First-principles data

With HSE06 hybrid DFT, we obtain for ZnTiNb2O8 (zinc titanium niobium oxide) (P-4m2) a calculated band gap of 2.68 eV.
Calculations on TiTaS4 (titanium tantalum sulfide) (Pmc2_1) with rev-vdW-DF2 yield a calculated band gap of 0.00 eV.
Calculations on GdPd15PSe31 (P1) with r²SCAN+rVV10 yield a calculated band gap of 0.00 eV.
With r²SCAN+rVV10, we obtain for AgAlF6 (silver aluminum fluoride) (C2/m) a calculated band gap of 1.84 eV.
Calculations on Mg2Ca7Te4Se5 (Imm2) with r2SCAN meta-GGA yield a calculated band gap of 1.96 eV.
Calculations on OsC2O2I2 (P-1) with DD-r²SCANH with spin-orbit coupling yield a calculated band gap of 4.07 eV.
Calculations on LiIn5Se4S4 (P-42m) with HSE06 with spin-orbit coupling yield a calculated band gap of 2.02 eV.
With HSE06 hybrid DFT, we obtain for VAsO4 (Cmcm) a calculated band gap of 3.17 eV.
Calculations on AlMgBO4 (P1) with HSE06 hybrid DFT yield a calculated band gap of 7.52 eV.
Calculations on Ag3In2As3O12 (R-3c) with HSE06 hybrid DFT yield a calculated band gap of 2.88 eV.
Calculations on Y3Sb5O12 (I-43m) with HSE06 hybrid DFT yield a calculated band gap of 4.29 eV.
Calculations on Sn2Nb2O7 (P21) with r²SCAN+rVV10 yield a calculated band gap of 1.80 eV. In the lab, Sn2Nb2O7 (pyrochlore, cubic, Fd-3m) shows a band gap of 2.22 eV (powder, UV-vis diffuse reflectance).
Calculations on ZnCs2GeS4 (C2) (start: r²SCAN) with GW (G0W0@r²SCAN) yield a calculated band gap of 4.94 eV.
Calculations on CdZn4Be3Se8 (cadmium zinc beryllium selenide) (P1) with HSE06 hybrid DFT yield a calculated band gap of 2.94 eV.
Calculations on Cs4TeO5 (I4) with HSE06 hybrid DFT yield a calculated band gap of 3.48 eV.
With HSE06 hybrid DFT, we obtain for AgVMoTeO8 (P-1) a calculated band gap of 3.48 eV.
Calculations on Mg3WN4 (magnesium tungsten nitride) (I-43m) with HSE06 hybrid DFT yield a calculated band gap of 2.41 eV.
With r²SCAN+rVV10, we obtain for GaGe2Sb (I-42d) a calculated band gap of 0.06 eV.
Calculations on RbCu2I3 (Pnma) with HSE06 hybrid DFT yield a calculated band gap of 3.61 eV.
Calculations on NaHgAs7O18 (R3m) with HSE06 hybrid DFT yield a calculated band gap of 4.04 eV.
Calculations on Ir2PtIn2S2 (iridium platinum indium sulfide) (C2/m) with HSE06 hybrid DFT yield a calculated band gap of 0.00 eV.
With HSE06 hybrid DFT, we obtain for HgIn31O48 (mercury indium oxide) (P-1) a calculated band gap of 1.29 eV.
With HSE06 hybrid DFT, we obtain for GaAsO4 (C2/m) a calculated band gap of 3.72 eV.
With r2SCAN meta-GGA, we obtain for HfSc3CsGeN3 (Cmcm) a calculated band gap of 0.00 eV.
With r²SCAN+rVV10, we obtain for NiW5Mo2S14 (nickel tungsten molybdenum sulfide) (P1) a calculated band gap of 0.75 eV.
With HSE06 hybrid DFT, we obtain for RbCsSiTe3 (P2/m) a calculated band gap of 1.68 eV.
Calculations on W2Sn intermetallic (P4/nmm) with r2SCAN meta-GGA yield a calculated band gap of 0.00 eV.
With HSE06 hybrid DFT, we obtain for Mn12AgSe12At (P1) a calculated band gap of 2.61 eV.
Calculations on Ni6In2O9 (R-3) with r²SCAN+U yield a calculated band gap of 2.42 eV.
With HSE06 hybrid DFT, we obtain for Cu2BiSbSe2S2 (Pmn2_1) a calculated band gap of 1.21 eV.
Calculations on AlIn2LiSb2Te2 (P-42_1m) with r²SCAN+rVV10 yield a calculated band gap of 0.96 eV.
Calculations on Ir3Pb7 intermetallic (Im-3m) (NM calculation) with r2SCAN meta-GGA yield a calculated band gap of 0.00 eV.